{"formula": "Pb3SnSe4", "sg": "P4/mmm", "case": "(110) face, film 15.1 angstroms in thickness", "xc": "SCAN+rVV10", "computed smallest direct gap [eV]": 0.536}
{"formula": "silicon monotelluride (SiTe)", "sg": "C2", "case": "sheet, 2-layer-thick film", "xc": "HSEsol", "computed smallest direct gap [eV]": 1.134}
{"formula": "Ga3NP2", "sg": "Imm2", "case": "(010) face, film 5.5 angstroms in thickness", "xc": "HSEsol", "computed smallest direct gap [eV]": 1.321}
{"formula": "Ag3PTe4", "sg": "Pmn2_1", "case": "(100) face, film 17.3 angstroms in thickness", "xc": "HSE03", "computed smallest direct gap [eV]": 1.150}
{"formula": "Pd2SeS3", "sg": "Pc", "case": "sheet, 1 layer", "xc": "DFT-HSE06", "computed smallest direct gap [eV]": 2.184}
{"formula": "TiFe2Si", "sg": "Fm-3m", "xc": "DFT-HSE06", "computed smallest direct gap [eV]": 2.105, "expt.": "TiFe2Si (full Heusler L2_1, Fm-3m): band gap = 0.4 eV (film, 300 K, optical absorption)"}
{"formula": "α-magnesium sesquicarbide", "case": "(100) face, film 10.5 angstroms in thickness", "xc": "DFT-HSE06", "computed smallest direct gap [eV]": 2.182}
{"formula": "Ag5F3Br2", "sg": "C2/m", "xc": "DFT-HSE06", "computed smallest direct gap [eV]": 1.574}
{"formula": "LiZnCl3", "sg": "Cmc2_1", "case": "sheet, 3-layer-thick film", "xc": "HSE03", "computed smallest direct gap [eV]": 5.767}
{"formula": "SrGeSe3", "sg": "C2/m", "xc": "DFT-HSE06", "computed smallest direct gap [eV]": 2.249, "hole mass (harmonic mean over directions) [m_e]": 0.751}
{"formula": "Zn5Se3Te2", "sg": "R3m", "case": "(11-20) surface, 8.2 Å film", "xc": "HSEsol", "computed smallest direct gap [eV]": 2.560}
{"formula": "Ta2Cr2O11", "sg": "R-3m", "case": "sheet, 1 layer", "xc": "HSE06+D3", "computed smallest direct gap [eV]": 3.261, "hole mass (harmonic mean over directions) [m_e]": 1.363}
{"formula": "K2Pb2AsSb", "sg": "P3m1", "case": "(11-20) surface, 6.6 Å film", "xc": "HISS", "computed smallest direct gap [eV]": 0.817}
{"formula": "In2Al2AsSb3", "sg": "P1", "case": "(010) face, film 11.0 angstroms in thickness", "xc": "HSE12s", "computed smallest direct gap [eV]": 1.407}
{"formula": "MgZn2WN4", "sg": "I-42m", "xc": "HISS", "computed smallest direct gap [eV]": 4.235}
{"formula": "W2Se3Te", "sg": "P2/m", "case": "sheet, 2-layer-thick film", "xc": "r2SCAN+D3(BJ)", "computed smallest direct gap [eV]": 1.470}
{"formula": "Cs2CuAuBr6", "sg": "I4/mmm", "case": "(100) face, film 3.8 angstroms in thickness", "xc": "DFT-PBEsol", "remark": "doubtful: the gap is so narrow that the bands may be crossed or inverted", "computed smallest direct gap [eV]": 0.136}
{"formula": "Cd2GeSe4", "sg": "I-42m", "case": "(101) face, film 15.7 angstroms in thickness", "xc": "HISS", "computed smallest direct gap [eV]": 2.919}
{"formula": "Sn2GeSi", "sg": "Ama2", "case": "(100) face, H-capped slab of thickness 8.5 Å", "xc": "SG4", "computed smallest direct gap [eV]": 1.007}
{"formula": "ScCoP", "sg": "Pnma", "case": "(010) face, film 3.7 angstroms in thickness", "xc": "HISS", "computed smallest direct gap [eV]": 0.944}
{"formula": "NaBeP", "sg": "P-6m2", "case": "(11-20) surface, 20.1 Å film", "xc": "DFT-HSE06", "computed smallest direct gap [eV]": 1.681}
{"formula": "AlB3N4", "sg": "R3m", "case": "(11-20) surface, 5.4 Å film", "xc": "BEEF-vdW", "computed smallest direct gap [eV]": 3.105}
{"formula": "calcium molybdate (CaMoO4)", "sg": "I4_1/amd", "case": "(110) face, film 5.2 angstroms in thickness", "xc": "r2SCAN+rVV10", "computed smallest direct gap [eV]": 4.419, "expt.": "bulk CaMoO4 (I41/a): band gap = 3.87 eV (powder, optical band gap)"}
{"formula": "KIrS2", "case": "(11-20) film, with a thickness of about 11 Å, orientation given in the ordered crystal's own axes", "xc": "DFT-HSE06", "computed smallest direct gap [eV]": 1.405}